crystal & space group & system & functional & remark & result & experimental value \\
\hline
trigonal BaSrIr₂O₆ & P3m1, No. 156 & - & vdW-DF-cx & - & computed band gap 0.00 eV & - \\
CoNi & Pnma & - & DFT (r2SCAN) & - & lattice constant a 4.215 Å; lattice constant b 4.007 Å; lattice constant c 5.025 Å; density 9.206 g/cm³; mean distance to the nearest neighbour 2.441 Å; shortest distance between two atoms 2.437 Å & - \\
tetragonal AgIn₄AlTe₈ & P4̄2m, No. 111 & - & PET-OMat-S (machine-learned potential) & - & shear modulus (Hill average) 11.28 GPa; Young's modulus (Hill average) 28.55 GPa; elastic constant C11 31.74 GPa; elastic constant C12 16.38 GPa; elastic constant C13 15.10 GPa; elastic constant C33 27.26 GPa & - \\
MgCd3S2Se2 & R3m & (11-20) surface, 10.5 Å film & DFT (r2SCAN) & - & ionization potential 6.07 eV & - \\
rhombohedral ScPO₃ & R3m, No. 160 & - & SevenNet-0 (machine-learned potential) & - & elastic constant C44 20.94 GPa; Poisson's ratio (Hill average) 0.331; longitudinal speed of sound in a polycrystal 5.763 km/s; transverse speed of sound in a polycrystal 2.899 km/s; elastic Debye temperature 397.1 K & - \\
trigonal B₃Sb₂As & P3m1, No. 156 & - & hybrid DFT (HSE06) & - & computed widest gap near the Fermi level 1.282 eV; computed gap between filled and empty levels 1.282 eV & - \\
orthorhombic AgCu₂GaS₄ & Pmn2₁, No. 31 & Ag_{Ga}× defect, 32-atom host supercell, chemical potentials taken from the elemental phases & optB88-vdW & doubtful: it includes the strain energy of another functional's geometry & defect formation energy 2.61 eV & - \\
chalcopyrite CuGaS2 & I-42d & Fe substituting for Ga, 1 in 8 & DFT (r2SCAN) & - & net spin moment of the cell 5 μB; largest spin moment on one atom 3.592 μB & - \\
trigonal La₃Bi₂S & P3̄m1, No. 164 & Se_{S} defect, sublattice concentration 1/4 & DFT (LDA) & - & density of states within about 0.4 eV of the Fermi level 0.350 states/eV per atom & - \\
orthorhombic Rb₂Mn₃Se₄ & Ibam, No. 72 & Mn_{Rb}× defect, 36-atom simulation cell & hybrid DFT (HSE06) & not the ground state; doubtful: the moment doesn't fit the electron count, so bands are partly filled on this k-mesh & computed widest gap near the Fermi level 1.805 eV; computed gap between filled and empty levels 0.000 eV; net spin moment of the cell 64.5 μB; largest spin moment on one atom 4.509 μB & - \\
CsHg2GaSe4 & I222 & (001) surface, 13.7 Å film & MS0 & - & computed band gap 2.01 eV & - \\
orthorhombic FrTl₃I₄ & Cmmm, No. 65 & Cd_{Tl} defect (site 1 of 2), sublattice concentration 1/12 & DFT-PBEsol & - & substitution energy 1.30 eV & - \\
Co3B & Pnma & - & DFT (r2SCAN) & - & volume 9.2 Å³ per atom & volume 9.54 Å³/atom (diffraction) \\
Sr2MnNi3Ge4 & C222 & Fe substituting for Ni (5-fold site), 1 in 9 & DFT (r2SCAN) & - & lattice constant a 5.977 Å; lattice constant b 5.978 Å; lattice constant c 10.11 Å; mean distance from the doped site to its 5 nearest neighbours 2.501 Å; change in volume per atom 0.882 % & - \\
tetragonal VPd₈ & I4/mmm, No. 139 & Au_{Pd} defect (next to 10 Pd and 2 V), sublattice concentration 1/24 & DFT-PBEsol & - & density of states within about 0.4 eV of the Fermi level 1.019 states/eV per atom & - \\
orthorhombic LaFeAl₄ & Pmma, No. 51 & (001) surface, 6.9-Å-thick slab & hybrid DFT (HSE06) & - & computed band gap 0.00 eV & - \\
D022 TaAl₃ & - & Mg_{Al} defect (site 1 of 2), sublattice concentration 1/27 & hybrid DFT (HSE06) & - & substitution energy 0.93 eV & - \\
Ti3GaC & P4/mbm & (100) surface, 5.8 Å film & DFT-PBEsol & - & surface energy 2.50 J/m² & - \\
Mg2RhAu & P4/mmm & (110) surface, 6.9 Å film & DFT-PBEsol & - & surface energy 1.35 J/m² & - \\
monoclinic IrSbAs & P2₁/c, No. 14 & - & hybrid DFT (HSE06) & - & computed smallest direct gap 1.339 eV & - \\
orthorhombic ordered Sn₀.₂₅Si₀.₂₅Ge₀.₅ & Pmc2₁, No. 26 & V_{Ge}× defect (site 1 of 2), 32-atom simulation cell & hybrid DFT (HSE06) & doubtful & net spin moment of the cell 2 μB & - \\
monoclinic Ba₂Cu₂Cd₂S₅ & C2/m, No. 12 & (100) surface, 19.9-Å-thick slab & DFT-PBEsol & - & surface energy 0.50 J/m² & - \\
monoclinic PbGe₂F₆ & C2/m, No. 12 & (010) surface, 10.4-Å-thick slab & HISS+SOC & - & computed band gap 4.78 eV & - \\
tetragonal FeCo₂Ni & P4mm, No. 99 & (110) surface, 5.2-Å-thick slab & hybrid DFT (HSE06) & - & net moment 1.96 μB per atom & - \\